VMoO5 (space group P4/n) by r2SCAN+D3(BJ) -> largest atomic spin magnetic moment 0.723 μB [experiment: ordered moment = 0.41 μB (for V, 2 K, neutron powder diffraction)]
BaSr2NiSi2O8 (space group P-3m1) by HSE -> largest atomic spin magnetic moment 1.789 μB
Rb2V2BrCl5 (space group Amm2) by HSE03 (remark: not the ground state; doubtful: it relaxed to a cell whose proportions differ from the given one's by over 8%) -> largest atomic spin magnetic moment 2.636 μB, ΔE_mix vs. P63/mmc RbVBr3 and P63/mmc RbVCl3 2.102 meV/atom
EuAgTeF (space group P4/nmm), lattice fixed to that of EuAgSeF by HSE -> largest atomic spin magnetic moment 6.852 μB
NiPtF6 (space group R-3), +0.75% (10-10) biaxial strain by HSE -> largest atomic spin magnetic moment 1.805 μB, elastic strain energy 0.402 meV/atom, average in-plane normal stress (+ tensile, − compressive) 0.682 GPa
HfVPtS6 (space group P3m1) by r2SCAN+rVV10 -> largest atomic spin magnetic moment 1.314 μB
MgMnCr4Se8 (space group F-43m) by mBEEF -> largest atomic spin magnetic moment 4.386 μB
CaInFeF6 (space group P312) by BLYP -> largest atomic spin magnetic moment 4.092 μB